{"formula": "NiAs-type CrSb", "sg": "P63/mmc", "xc": "PBE", "E_form [eV per atom]": 0.10, "expt.": "formation enthalpy -5.999 kJ/mol (powder, 298 K, high-temperature direct synthesis calorimetry)"}
{"formula": "Fe2B", "sg": "I4/mcm, tetragonal", "xc": "LDA", "E_form [eV per atom]": -0.43, "expt.": "formation enthalpy -17 kcal/mol (298 K)"}
{"formula": "Cs4NaLi3Si2O8", "sg": "P1, triclinic", "xc": "PBE", "E_form [eV per atom]": -2.13}
{"formula": "ordered Zr0.75Ti0.25Re2", "sg": "P3m1, trigonal", "xc": "revTPSS", "remark": "doubtful: it includes the strain energy of another functional's geometry", "E_form [eV per atom]": -0.30}
{"formula": "Ga2LaYO6", "sg": "R32, rhombohedral", "xc": "PBE", "E_form [eV per atom]": -2.65}
{"formula": "MgGe2O5", "sg": "P-1, triclinic", "xc": "PBE", "E_form [eV per atom]": -1.90}
{"formula": "ordered W0.5Mo0.5Se2", "sg": "Pmma, orthorhombic", "xc": "revTPSS", "remark": "doubtful: it includes the strain energy of another functional's geometry", "E_form [eV per atom]": -0.64}
{"formula": "perovskite LaScO3", "xc": "PBEsol", "E_form [eV per atom]": -3.65}
{"formula": "CuPt-ordered Ga2AsSb", "sg": "R3m", "xc": "r²SCAN+SOC", "remark": "doubtful: it includes the strain energy of another functional's geometry", "E_form [eV per atom]": -0.31}
{"formula": "BaSr3Zr2O8", "sg": "Amm2", "xc": "PBEsol", "E_form [eV per atom]": -3.21}
{"formula": "Co2PdNiGe4", "sg": "Pm, monoclinic", "xc": "PET-OMat-S (machine-learned potential)", "E_form [eV per atom]": -0.29}
{"formula": "ZrSn3S8", "sg": "C2/m, monoclinic", "case": "two-dimensional (2D) nanosheet, 1 monolayer", "xc": "LDA", "remark": "doubtful: it includes the strain energy of another functional's geometry", "E_form [eV per atom]": -0.73}